When Ba₂(AsO₄)Cl [Pbcm, No. 57] is calculated with hybrid DFT (HSE06), the calculated lowest direct bandgap is 6.15 eV.

When beta-NaFeO2-type magnesium tin nitride is calculated with hybrid DFT (HSE06), the calculated lowest direct bandgap is 2.30 eV and the calculated band gap in the presence of spin-orbit coupling is 2.30 eV. Experimentally, MgSnN2 (alloy, Fm-3m) has a band gap of 2.3 eV.

We ran hybrid DFT (HSE06) on NaZn₅S₅I [Pca2₁, No. 29] and found that its calculated lowest direct bandgap is 3.57 eV.

When Rb3VSe4 [Pnma] is calculated with hybrid DFT (HSE06), the calculated lowest direct bandgap is 2.21 eV and the calculated band gap in the presence of spin-orbit coupling is 2.19 eV.

We ran hybrid DFT (HSE06) on MgTiO₂ [P6̄m2, No. 187] and found that its calculated lowest direct bandgap is 2.15 eV.

We ran hybrid DFT (HSE06) on NiAs-type magnesium selenide and found that its calculated lowest direct bandgap is 3.38 eV. Measurements on MgSe (zincblende, F-43m) find a band gap of 4.0 eV.

We ran hybrid DFT (HSE06) on silicon nitride [C2/m, No. 12] and found that its calculated lowest direct bandgap is 4.96 eV. In the lab, Si3N4 (Fd-3m) shows a band gap of 5.05 eV.

We ran r2SCAN+rVV10 on CsRbTe₂ [Pmc2₁, No. 26] and found that its calculated lowest direct bandgap is 1.35 eV.

We ran r2SCANh on Be₁₁CrSe₁₂ [Fdd2, No. 43] and found that its calculated lowest direct bandgap is 1.61 eV, its density is 3.89 g/cm3 and its ΔE vs. competing phases is 499 meV/atom.

When La₆PtI₁₀ [P1̄, No. 2] is calculated with hybrid DFT (HSE06), the calculated lowest direct bandgap is 0.52 eV.

We ran hybrid DFT (HSE06) on Ba3MoO6 [P1] and found that its calculated lowest direct bandgap is 3.60 eV.

When SiNCl [Pca2₁, No. 29] is calculated with hybrid DFT (HSE06), the calculated lowest direct bandgap is 7.08 eV.

We ran DFT (r2SCAN) on SrIrO4 [P21/c] and found that its calculated lowest direct bandgap is 0.86 eV.

We ran hybrid DFT (HSE06) on cesium iodate [R3m, No. 160] and found that its calculated lowest direct bandgap is 4.30 eV and its calculated band gap in the presence of spin-orbit coupling is 4.10 eV. In experiments on it, the band gap is 4.2 eV (powder).

When RbCuPdSe₅ [P2₁/m, No. 11] is calculated with DFT (r2SCAN), the calculated lowest direct bandgap is 1.18 eV.

When Ti₈O₁₅ [C2/m, No. 12] is calculated with DFT (r2SCAN), the calculated lowest direct bandgap is 0.32 eV.

We ran hybrid DFT (HSE06) on In2TeSe [P-6m2] and found that its calculated lowest direct bandgap is 0.70 eV and its calculated band gap in the presence of spin-orbit coupling is 0.58 eV.

We ran hybrid DFT (HSE06) on Al₂V₃O₈ [P4₃2₁2, No. 96] and found that its calculated lowest direct bandgap is 1.51 eV.

When Na₃AuO₂ [P4₂/mnm, No. 136] is calculated with hybrid DFT (HSE06), the calculated lowest direct bandgap is 3.01 eV and the calculated band gap in the presence of spin-orbit coupling is 2.93 eV.

When LiCo₄AlO₈ [F4̄3m, No. 216] is calculated with hybrid DFT (HSE06), the calculated lowest direct bandgap is 4.03 eV, the density is 5.33 g/cm3 and the ΔE vs. competing phases is 4 meV/atom.

We ran hybrid DFT (HSE06) on Lu7HfW11SbO48 [P1] and found that its calculated lowest direct bandgap is 5.58 eV and its calculated band gap in the presence of spin-orbit coupling is 5.54 eV.

We ran hybrid DFT (HSE06) on InAlSi₂Se₄S₂ [C2, No. 5] and found that its calculated lowest direct bandgap is 2.69 eV.

We ran hybrid DFT (HSE06) on pyrochlore lutetium pyrogermanate and found that its calculated lowest direct bandgap is 5.49 eV and its calculated band gap in the presence of spin-orbit coupling is 5.29 eV.

When Cd₂TeS [P3m1, No. 156] is calculated with hybrid DFT (HSE06), the calculated lowest direct bandgap is 0.89 eV and the calculated band gap in the presence of spin-orbit coupling is 0.60 eV.

When KNbTe2 [P63/mmc] is calculated with r2SCANh, the calculated lowest direct bandgap is 1.16 eV, the calculated band gap in the presence of spin-orbit coupling is 1.03 eV, the density is 5.72 g/cm3 and the ΔE vs. competing phases is 50 meV/atom.

We ran hybrid DFT (HSE06) on SrNpO₄ [Cmmm, No. 65] and found that its calculated lowest direct bandgap is 3.43 eV.

We ran hybrid DFT (HSE06) on Cd₃TeSe₂ [Fdd2, No. 43] and found that its calculated lowest direct bandgap is 1.44 eV and its calculated band gap in the presence of spin-orbit coupling is 1.25 eV.

We ran hybrid DFT (HSE06) on Cs2ZnTe2 [P42/mcm] and found that its calculated lowest direct bandgap is 2.93 eV.

When NaNi₃O₆ [C2/m, No. 12] is calculated with r2SCAN+U+rVV10, the calculated lowest direct bandgap is 0.91 eV.

When SiO2 [C2/m] is calculated with hybrid DFT (HSE06), the calculated lowest direct bandgap is 7.15 eV. As measured, SiO2 (P42/mnm) has an optical gap of 8.75 eV (single crystal, 290 K, optical absorption threshold).

When InGaTe₂ [Pnma, No. 62] is calculated with hybrid DFT (HSE06), the calculated lowest direct bandgap is 1.12 eV and the calculated band gap in the presence of spin-orbit coupling is 1.00 eV.

We ran DFT (r2SCAN) on TaSi2N4 [P63/mmc] and found that its calculated lowest direct bandgap is 0.52 eV.